Calculated properties

Crystal & Space group & System & Method & Remark & Result & experiment \\
\hline
Ba2 Hf1 S6 Zr1 & #14 & - & r²SCAN & - & density 4.926 g/cm³; mean distance to the nearest neighbour 2.654 Å; lattice constant a 7.020 Å; lattice constant b 7.086 Å; lattice constant c 12.20 Å; β of the conventional cell 125.1 ° & - \\
Nb1 Ta5 & #10 & (100) facet, 8.5 Å slab & GGA-PBEsol & - & mean distance to the nearest neighbour 2.690 Å; distance between the film's outermost nuclei 6.949 Å; shortest distance between two atoms 2.603 Å & - \\
Ag1 In1 & #12 & (100) facet, 7.2 Å slab & GGA-PBEsol & - & density of states within about 0.2 eV of the Fermi level 0.350 states/eV per atom & - \\
ordered Cs$_{0.5}$K$_{0.5}$Br & #166 & (11$\bar{2}$0) facet, 7.4 Å slab & WC & doubtful: it includes the strain energy of another functional's geometry & surface energy 0.19 J/m² & - \\
zircon-type HfSiO$_4$ & - & (110) facet, 4.7 Å slab & HSE06@PBE & - & electron affinity 3.47 eV & - \\
Au1 P3 Zn1 & #12 & substitutional aluminum on the zinc site, Al doping level: 25% & GGA-PBEsol & - & density of states within about 0.4 eV of the Fermi level 0.267 states/eV per atom & - \\
antiperovskite Ca$_3$SnO & #221 & - & GGA-PBEsol & - & lattice constant a 4.779 Å & a = 4.827 Å (single crystal, 295 K, single-crystal X-ray diffraction) \\
Al3 Ga2 P1 Sb4 & #160 & - & PET-OMat-S (machine-learned potential) & - & elastic constant C44 27.24 GPa; Poisson's ratio (Hill average) 0.255; Vickers hardness (empirical estimate) 4.573 GPa; longitudinal speed of sound in a polycrystal 4.592 km/s; transverse speed of sound in a polycrystal 2.635 km/s; elastic Debye temperature 286.6 K & - \\